DFT results

r²SCAN predicts that ordered NaAl0.5Ga0.5S0.5Se1.5 [P1] has a calculated band gap of 3.1 eV.
GW (G₀W₀@PBE) gives rutile GeO2 ([100] axis strained uniaxially by -0.5%) a calculated band gap of 3.6 eV. Experimentally, unstrained GeO2 (rutile, P42/mnm) has a band gap of 4.68 eV (10 K, optical absorption).